Computed values

r²SCANh predicts that berlinite (aluminium phosphate) [P3<sub>1</sub>21] has a calculated band gap of 7.27 eV. When AlPO4 (phase not stated) is measured, the optical gap is 8.1 eV.

HSE06 gives Zn2NCl [P3m1] (+3% biaxial strain in the (0001) plane) a calculated band gap of 1.17 eV. As measured, unstrained Zn2NCl (Pna21) has a band gap of 3.21 eV.

HSE06 predicts that sodium tantalate (NaTaO<sub>3</sub>) [Amm2] has a calculated band gap of 3.74 eV. Experimentally, NaTaO3 (perovskite, Pnma) has a band gap of 4.0 eV (powder, diffuse reflectance).

GW (G₀W₀@PBE) gives Cd<sub>2</sub>Zn<sub>2</sub>S<sub>3</sub>Se [P3m1] a calculated band gap of 1.91 eV.

LAK gives CdHgBe<sub>2</sub>Te<sub>4</sub> (cadmium mercury beryllium telluride) [P3m1] a calculated band gap of 1.20 eV.

HSE06@PBE gives wurtzite silicon carbide a calculated band gap of 3.20 eV. Experimentally, it has a band gap of 3.33 eV (2H, indirect, exciton gap).

r²SCAN gives Ni<sub>3</sub>Pb<sub>2</sub>S<sub>2</sub> (nickel lead sulfide) [R-3m] (+2% (0001) biaxial strain) a calculated band gap of 0.00 eV.

r²SCAN+rVV10 gives CuPt-ordered GaAlAs<sub>2</sub> (-2.25% axial strain in the [0001] direction) a calculated band gap of 1.20 eV.

HSE06@PBE gives matlockite-type BaFCl [P4/nmm] (-0.5% axial strain in the [110] direction) a calculated band gap of 6.86 eV.

PBE0 predicts that HfGe<sub>3</sub>O<sub>8</sub> [P-42m] has a calculated band gap of 4.32 eV.

PBE gives layered hexagonal aluminum nitride (input structure in space group P63/mmc) a calculated band gap of 3.27 eV. Experiment gives AlN (phase not stated) a band gap of 6.2 eV (298 K, second group's measurement, ±0.1 eV, optical absorption).

HSE06@PBE gives 6H-cadmium iodide [P-3m1] a calculated band gap of 2.98 eV. Measurements on CdI2 (P63mc) find a band gap of 3.47 eV (an indirect gap, at an unstated temperature, from the absorption edge).

PBE predicts that MgZn<sub>2</sub>O<sub>3</sub> (magnesium zinc oxide) [Cm] (Cm ordered phase, 50% dissimilar pairs) has a calculated band gap of 1.52 eV. Experimentally, MgZn2O3 (alloy, P63mc) has a band gap of 3.99 eV (film, optical transmission).

HSE06 gives InScNP [P3m1] (+2.25% biaxial strain in the (0001) plane, other dimensions held) a calculated band gap of 1.75 eV.

LDA gives Be<sub>3</sub>ZnSSe<sub>3</sub> [R3m] a calculated band gap of 2.49 eV.

optB88-vdW predicts that Cs2PtBr3F3 [Fmm2] (using the Cs2PtCl3F3 cell parameters) has a calculated band gap of 0.75 eV.

LDA gives the Co-Pt-Ni compound Co<sub>6</sub>PtNi [P4/mmm] a calculated band gap of 0.00 eV.

HSE03 predicts that Ga<sub>2</sub>InN<sub>3</sub> (gallium indium nitride) [Immm] has a calculated band gap of 1.57 eV.

optB88-vdW predicts that Nb<sub>5</sub>As<sub>6</sub> (niobium arsenide) [P6<sub>3</sub>/mcm] has a calculated band gap of 0.00 eV.

r²SCAN predicts that a freestanding sheet of boron nitride (BN) has a calculated band gap of 5.23 eV.

GW (G₀W₀@PBE) gives NaLiClBr [R3m] a calculated band gap of 7.00 eV.

LAK predicts that LaBiAl<sub>2</sub>O<sub>6</sub> (lanthanum bismuth aluminum oxide) [I-42m] (-1.5% axial strain in the [001] direction) has a calculated band gap of 3.31 eV.

r²SCAN predicts that Zr<sub>2</sub>WMoN<sub>4</sub> (zirconium tungsten molybdenum nitride) [Cm] has a calculated band gap of 0.00 eV.

LDA predicts that the Ta-Os-Al compound TaOs<sub>2</sub>Al [Fm-3m] (at the lattice parameters of VOs<sub>2</sub>Al) has a calculated band gap of 0.00 eV.